Calculated properties

When AgSbS (space group Pnma, no. 62) is calculated with r2SCAN (remark: doubtful), the average electron effective mass is 0.08 m_e.
We ran M06-SX on C16H10HgN4O2 (space group P-1, no. 2) (at 1 GPa) and found that its theoretical bandgap energy is 2.88 eV.
We ran HSE06 on Tl2Sc2As2O (space group I4/mmm) and found that its DOS near E_F (about ±0.2 eV) is 0.071 states/eV per atom.
When CuAl5 (space group P-3m1, no. 164) is calculated with PBEsol, the bulk elastic modulus is 92 GPa.
When Cs2NaYbF6 (space group Fm-3m, no. 225) is calculated with DSH (remark: 4f levels left out), the theoretical direct gap E_g,dir is 12.70 eV.
We ran r2SCAN on BiSbO2Se (space group Cmmm, no. 65) (-1.5% biaxial strain in the (001) plane) and found that its distance from bismuth to the furthest atom in its first coordination sphere is 2.354 angstrom and its strain perpendicular to the (001) plane is 0.779 %.
When CuAuSn (space group R-3m) is calculated with PET-OMat-S (machine-learned potential) (remark: without LO-TO splitting), the highest optical phonon frequency at Γ is 183 1/cm.
When In2Ga3As3Sb2 (space group R3m, no. 160) (+0.75% uniaxial strain along [0001]) is calculated with r2SCAN, the length of lattice vector a is 4.258 angstrom, the unit-cell edge length c is 52.87 angstrom, the mass density is 5.443 g/cc, the mean distance to the closest neighbouring atom is 2.567 angstrom, the shortest center-to-vertex distance in the Sb coordination polyhedron is 2.633 angstrom and the distance from antimony to the furthest atom in its first coordination sphere is 2.815 angstrom.
We ran PET-OMat-S (machine-learned potential) on FeCo3Ni3 (space group I4mm, no. 107) (remark: without LO-TO splitting) and found that its highest optical phonon frequency at Γ is 282 1/cm.
We ran LDA on FeSi (space group F-43m, no. 216) (remark: doubtful: the gap is so narrow that the bands may be crossed or inverted) and found that its theoretical direct gap E_g,dir is 0.221 eV. In experiments on FeSi (P213), the smallest direct gap is 0.08 eV (single crystal, 4.2 K, infrared reflectivity and THz spectroscopy).
We ran PBEsol on RbBaCl3 (space group R-3, no. 148) and found that its average electron effective mass is 0.46 m_e.
When K3Cl2Br (space group P-3m1) is calculated with PBEsol, the length of lattice vector a is 4.487 angstrom, the unit-cell edge length c is 11.01 angstrom, the mass density is 2.319 g/cc and the mean distance to the closest neighbouring atom is 3.158 angstrom.
When a sheet of Mo2S3Te is calculated with LDA (VWN), the average electron effective mass is 0.55 m_e.
When NaUS4 (space group R-3m, no. 166) is calculated with SevenNet-l3i5 (machine-learned potential), the lowest optical-branch frequency at the BZ center (negative for an imaginary mode) is 60.47 1/cm.
When PdIn5 (space group P4/mmm) is calculated with LDA, the lowest optical-branch frequency at the BZ center (negative for an imaginary mode) is 55.64 1/cm.
When Cd3Zn2S3Te2 (space group I-4m2) is calculated with HSE06, the theoretical bandgap energy is 1.56 eV.
We ran SCAN on Sn5SSe5Te4 (space group P3m1) and found that its DOS near E_F (about ±0.4 eV) is 0.264 states/eV per atom.
We ran HSE06 on ordered BaS0.2Se0.8 (space group Immm, no. 71) and found that its heat of formation is -2.30 eV/atom.
When MgBeCd4S6 (space group Cm, no. 8) is calculated with revTPSS (remark: doubtful: it includes the strain energy of another functional's geometry), the heat of formation is -0.79 eV/atom.
When V2PtPdGa2 (space group P-6m2, no. 187) is calculated with SevenNet-l3i5 (machine-learned potential) (remark: not the ground state), the heat of formation is -0.44 eV/atom.
We ran r2SCAN+SOC on K2PdF6 (space group Fm-3m, no. 225) (remark: doubtful) and found that its directional harmonic mean hole mass ⟨1/m_h*⟩⁻¹ is 6.672 m_e.
When Zr3Ir2Cu (space group P4/mmm, no. 123) is calculated with PBEsol, the volume per atom is 17.2 Å^3/atom.
We ran PBEsol on Bi3SbS3 (space group P21/m, no. 11) (-1% biaxial strain in the (100) plane) and found that its directional harmonic mean hole mass ⟨1/m_h*⟩⁻¹ is 0.129 m_e, its energy difference ΔE with respect to the unstrained lattice is 1.573 meV/atom and its average in-plane stress (σ_xx + σ_yy)/2 (tensile > 0) is -0.770 GPa.
We ran OFR2 on Co2MnAl4 (space group I4mm, no. 107) (remark: not the ground state; doubtful: it includes the strain energy of another functional's geometry) and found that its heat of formation is -0.23 eV/atom.